r2SCAN predicts that Zn4InScO7 in P63/mmc, hexagonal (biaxially strained by +3% in the (0001) plane) has a conduction-band effective mass of 0.23 m0.
optB88-vdW gives AgCd2CCl in Imma, orthorhombic (Cm atomic arrangement) (remark: doubtful: it includes the strain energy of another functional's geometry) a heat of formation of 0.21 eV/atom.
PBE gives breithauptite (nickel antimonide) a volume of 17.5 Å^3/atom. In experiments on it, the volume is 17.28 Å³/atom (diffraction).
rev-vdW-DF2 predicts that Ge2Ga2Te5 in P-3m1, trigonal (biaxially strained by -1% in the (0001) plane) (remark: doubtful) has an average DOS within approximately ±0.2 eV of the Fermi level of 0.398 states/eV per atom and an E_strained − E_unstrained of 1.475 meV atom⁻¹.
PBEsol predicts that magnesium titanate in C2/m, monoclinic (biaxially strained by +3% in the (001) plane) has an a-axis lattice constant of 11.50 Å, a b lattice parameter of 3.025 Å, a c of 6.445 Å, a density ρ of 3.706 g/cm^3, an average nearest-neighbor distance ⟨dNN⟩ of 1.906 Å and a minimum first-shell coordination distance d_min of O of 1.764 Å. Experiment gives unstrained MgTiO3 (rhombohedral, R-3) a density of 3.84 g/cm³.
PBE gives DyMn6Sn6 in P6/mmm, hexagonal an a-axis lattice constant of 5.451 Å and a c of 8.983 Å. Experimentally, DyMn6Sn6 (P6/mmm) has a = 5.529, c = 9.013 Å.
PBE gives Mo8N5 in Cmmm, orthorhombic a density ρ of 9.206 g/cm^3, an average nearest-neighbor distance ⟨dNN⟩ of 2.122 Å, an a-axis lattice constant of 5.977 Å, a b lattice parameter of 8.461 Å, a c of 5.975 Å and a Mo-site bond distance averaged over the first neighbor shell of 2.140 Å.
r2SCAN gives A15 V3Ge (biaxially strained by -4.5% in the (001) plane) a theoretical Eg of 0.00 eV. Experimentally, unstrained V3Ge (A15, Pm-3n) has a band gap of 0 eV (a metal, no gap).
PBEsol predicts that rock-salt LiCl in Fm-3m has an arithmetic mean of the Voigt and Reuss shear moduli of 23.74 GPa, a modulus of elasticity (Hill average) of 58.15 GPa, a C11 of 63.61 GPa, a C12 of 20.98 GPa and a C44 of 25.51 GPa. In experiments on it, the shear modulus is 19.26 GPa (rock salt, 295 K, Hill average of single-crystal constants, ultrasonic pulse), the Young's modulus is 47.97 GPa (NaCl structure, polycrystal, 298 K, Voigt-Reuss-Hill average of single-crystal constants, from single-crystal elastic constants), the C11 is 49.27 GPa (B1, single crystal, 298 K, adiabatic), the C12 is 23.1 GPa (single crystal, 295 K) and the C44 is 25 GPa (cubic, 298 K).
PBEsol predicts that Ga3N2As in P3m1, trigonal (constrained to the Ga3N2P lattice) has an average DOS within approximately ±0.4 eV of the Fermi level of 0.111 states/eV per atom.
PBEsol predicts that CoNi7Si3Ge in Pm, monoclinic (uniaxial strain ε = -1.2% along [001]) has a distance from cobalt to the furthest atom in its first coordination sphere of 2.717 Å and an average transverse strain of 0.428 %.
PBEsol gives GaAlN2 in R3m, rhombohedral a theoretical lowest direct band-gap energy E_dir of 2.642 eV.
WC predicts that ZrMoN2 in P-3m1, trigonal (uniaxial strain ε = +2% along [0001]) has a theoretical Eg of 0.00 eV.
B3LYP predicts that MgGeSi2O6 in R3, rhombohedral (constrained to the MgGeTi2O6 lattice) has a theoretical Eg of 4.17 eV.
PBEsol+D3(BJ) predicts that magnesium iodide in R-3m, rhombohedral ((0001) biaxial strain, ε∥ = +3%, ε⊥ = 0) has a min. optical phonon freq. at Γ (imag. as negative) of 67.10 cm^-1.
PET-OMat-S (machine-learned potential) predicts that Mo3CoPt2Si3 in P3m1, trigonal (remark: without LO-TO splitting) has a highest Γ-point phonon frequency of 340 cm^-1.